DFT results

YMoSe3 in P3m1, +2.4% biaxial strain in the (0001) plane / PBE+D3(BJ) / D(E) averaged from about 0.2 eV below to about 0.2 eV above EF 0.486 states/eV per atom / electron spin polarization in an energy window around EF -36.57 % / maximum spin magnetic moment on a single atom 1.589 μ_B / E_strained − E_unstrained 4.169 meV/atom / average in-plane normal stress (+ tensile, − compressive) 0.454 GPa
Cs3SbAsCl9 in P3m1, #156 / PET-OMat-S (machine-learned potential) / V/N 34.5 Å³ per atom
epsilon-FeSi / DFT (PBE) / VRH shear modulus G 139.5 GPa / E_Hill 345.1 GPa / single-crystal elastic constant C11 380.0 GPa / single-crystal elastic constant C12 137.3 GPa / single-crystal elastic constant C44 153.1 GPa; vs experiment: shear modulus 116.5 GPa (ultrasonic interferometry with synchrotron X-rays), Young's modulus 310 GPa, C11 316.7 GPa (single crystal, 300 K), C12 112.9 GPa (single crystal, 292.8 K, ultrasonic pulse-echo), C44 125.2 GPa (single crystal, 300 K)
WSe3 in P-421m, #113, -1.6% equibiaxial strain in (001) / hybrid DFT (HSE06) (remark: doubtful: the step to a band edge, which was taken from another method's bands, may not hold here) / computed bandgap energy 0.65 eV
HfZrNbN3 in Imm2, #44 / vdW-DF-C09 / V/N 11.4 Å³ per atom
BaCaLuAsO6 in F-43m / DFT (r2SCAN) / hole effective mass (harmonic mean over directions) 1.311 m0
MnTi2PbO6 in R3, #146 / DFT (PBEsol) / maximum spin magnetic moment on a single atom 4.282 μ_B
Cs3BiSbBr9 in P3m1, #156, -2.4% strain applied along the [1-100] axis / DFT (PBE) / strain averaged over the two transverse directions 0.685 %
MgCu2-type ScNi2 / DFT (PBE) / calculated density 6.519 g/cm³ / mean nearest-neighbor separation 2.586 Å / length of lattice vector a 6.916 Å / mean distance d_avg of the 6 nearest atoms from the Ni site 2.445 Å; vs experiment: a = 6.906 Å (diffraction)
cubic SrNbO3, -2.25% biaxial strain in (001), no Poisson relaxation / DFT (PBEsol) / E_strained − E_unstrained 20.51 meV/atom / average in-plane normal stress (+ tensile, − compressive) -12.15 GPa
Heusler Ni2MnSb in Fm-3m / DFT (PBE) / D(E) averaged from about 0.2 eV below to about 0.2 eV above EF 0.544 states/eV per atom / ⟨vF⟩ 4.594 10⁵ m/s / electron spin polarization in an energy window around EF -9.12 % / maximum spin magnetic moment on a single atom 3.480 μ_B
YInN2 in P4/mmm, #123 / DFT (PBE) / length of lattice vector a 3.405 Å / c 4.814 Å / calculated density 6.897 g/cm³ / mean nearest-neighbor separation 2.407 Å / distance from yttrium to the closest atom in its first coordination shell 2.407 Å / longest Y–X distance (X = first-shell neighbor) 2.407 Å
Ge4SSeTe2 in C2/m, #12, pressure: 3 GPa / DFT (LDA) / length of lattice vector a 12.97 Å / unit-cell edge length b 3.944 Å / c 6.832 Å / calculated density 6.340 g/cm³ / mean nearest-neighbor separation 2.722 Å / distance from selenium to the closest atom in its first coordination shell 2.733 Å
MoSSe, 2D slab / GFN1-xTB (tight binding) / average two-dimensional elastic modulus E2D 76.30 N/m
AgAlO2 in Pna21, +1.2% biaxial strain in the (010) plane / WC / computed bandgap energy 0.75 eV; vs experiment: unstrained AgAlO2 (Pna21): band gap 2.83 eV
GaAlNP in P3m1, #156 / SevenNet-l3i5 (machine-learned potential) / single-crystal elastic constant C44 37.90 GPa / νH 0.329 / empirically estimated Vickers hardness 5.585 GPa / longitudinal wave velocity of the polycrystalline aggregate 6.179 km s⁻¹ / polycrystalline transverse sound velocity 3.120 km s⁻¹ / Debye temperature ΘD from the average sound velocity 417.9 K
V4Al6O15 in P1, #1 / PBE+U / magnetic moment 0.00 μB per atom
HfZrO4 in P-4m2, at 3 GPa / DFT (PBE) (remark: without LO-TO splitting) / highest Γ-point phonon frequency 650 cm^-1
Sn2GeSi3N8 in Pm / SevenNet-l3i5 (machine-learned potential) / bulk modulus K 144 GPa
Ag4SeTe in Pc, at 1 GPa / HSE06@PBE / computed lowest direct band-gap energy E_dir 0.512 eV
B2PN, sheet, -0.8% uniaxial strain along a shortest lattice vector / LAK / computed lowest direct band-gap energy E_dir 2.043 eV
rhombohedral KNbO3 in R3m, #160, +1% equibiaxial strain in (0001) / DFT (PBE) / V/N 13.6 Å³ per atom; vs experiment: unstrained KNbO3 (P4mm): volume 12.98 Å³/atom (diffraction)
InSc3O6 in Pm / DFT (r2SCAN) / average electron effective mass 0.53 m0
HgZnTe2 in R3m / DFT (LDA) / V/N 30.3 Å³ per atom
SnSi11 in R3, #146 / DFT (r2SCAN) (remark: without LO-TO splitting) / highest Γ-point phonon frequency 508 cm^-1
AuCdSn2 in P-3m1, +3% biaxial strain in the (10-10) plane, other dimensions held / DFT (r2SCAN) / D(E) averaged from about 0.2 eV below to about 0.2 eV above EF 0.358 states/eV per atom
Sn5SiGe6 in P31m, +4.5% shear strain between [1-100] and [11-20] / DFT (PBE) / E_strained − E_unstrained 5.816 meV/atom / shear stress component 1.431 GPa
Zr2GeSiO8 in I-4 / HSE06@PBE / computed lowest direct band-gap energy E_dir 6.371 eV
InGa2PSb2 in I-4m2, #119 / DFT (r2SCAN) / computed lowest direct band-gap energy E_dir 0.283 eV
Na2H3CO4F in P21/m, #11, -2% equibiaxial strain in (010) / vdW-DF-cx / computed lowest direct band-gap energy E_dir 5.589 eV
HfSTe, 2D slab / DFT (PBE) (remark: doubtful) / vacuum work function 4.73 eV
LiLa2RuO6 in P21/c, -0.75% biaxial strain in the (010) plane / vdW-DF2 / average electron effective mass 1.53 m0